First-principles data

Compound & Space group & Case & experiment & Functional & Remark & Result \\
\hline
cubic VGaBa2O6 & Fm-3m & - & - & SCAN & - & computed smallest direct gap 1.829 eV \\
K2UO4 & I4/mmm & +1% biaxial strain in the (100) plane & - & r2SCAN & - & static dielectric constant 12.4 \\
monoclinic In3GaP3Bi & Cm & - & - & PBEsol & - & bulk modulus 57 GPa \\
cubic AgNiMg2 & Fm-3m & - & - & HSE12s & - & lowest optical phonon at the zone centre (negative if imaginary) 95.71 cm⁻¹ \\
BeHg3S4 & P-43m & at 2 GPa & - & rMGGAC & - & mean electron effective mass 0.18 electron masses \\
orthorhombic SnCdCu2Se4 & Pmm2 & [001]–[010] shear strain: +4.5% & - & r2SCAN & - & density of states within about 0.2 eV of the Fermi level 0.065 states/eV per atom; energy relative to the unstrained cell 4.495 meV/atom; shear stress 1.299 GPa \\
monoclinic SnHgCu2S3Se & Cm & - & - & PET-OMAD-S (machine-learned potential) & - & lowest optical phonon at the zone centre (negative if imaginary) 39.60 cm⁻¹ \\
hafnon (HfSiO4) & - & -1% (001) biaxial strain & unstrained HfSiO4 (I41/amd): volume 10.73 Å³/atom (diffraction) & PBEsol & - & volume 10.6 Å³ per atom \\
tetragonal Ga4Pd3CoSr2 & P-4m2 & - & - & PBEsol & doubtful: it relaxed to a cell whose proportions differ from the given one's by over 8% & volume 19.0 Å³ per atom \\
orthorhombic Ag2FeSc6 & Amm2 & +0.8% (010) biaxial strain & - & PBEsol & - & lattice constant a 3.522 Å; lattice constant b 13.71 Å; lattice constant c 7.529 Å; density 4.946 g/cm³; mean distance to the nearest neighbour 2.721 Å; shortest distance from Fe to its first shell of neighbours 2.526 Å \\
orthorhombic ZrLi2Rb2Se4 & C222 & - & - & r2SCAN & - & lowest optical phonon at the zone centre (negative if imaginary) 29.64 cm⁻¹ \\
cubic SnPtZn & F-43m & - & - & r2SCAN+rVV10 & - & volume 19.3 Å³ per atom \\